{"formula": "MgZnO2", "sg": "P3m1", "case": "(11-20) surface, 8.2 Å film", "xc": "PBE", "calculated bandgap [eV]": 2.08, "measured": "MgZnO2 (alloy, P63mc): band gap 4.5 eV (film)"}
{"formula": "ScLaBiAlO6", "sg": "R3", "xc": "HSEsol", "calculated bandgap [eV]": 4.15}
{"formula": "Hg3AsSe3SI", "sg": "P6_3mc", "xc": "PBE+D3(BJ)", "calculated bandgap [eV]": 1.21}
{"formula": "InBi", "sg": "P4/nmm", "case": "(100) slab, 7.3-Å-thick slab", "xc": "PBE", "calculated bandgap [eV]": 0.00}
{"formula": "SnSiO4", "sg": "P21212", "xc": "PBEsol", "calculated bandgap [eV]": 2.47}
{"formula": "Sb2SSeTe", "sg": "P2_1/m", "case": "(010) slab, 4.1-Å-thick slab", "xc": "PBEsol", "calculated bandgap [eV]": 1.63}
{"formula": "ZnTiMoO6", "sg": "Cm", "case": "(010) surface, 3.7 Å film", "xc": "PBE", "calculated bandgap [eV]": 2.86}
{"formula": "ordered W0.5Mo0.5O3", "sg": "Pmc2_1", "xc": "HSE06@PBE", "calculated bandgap [eV]": 3.04}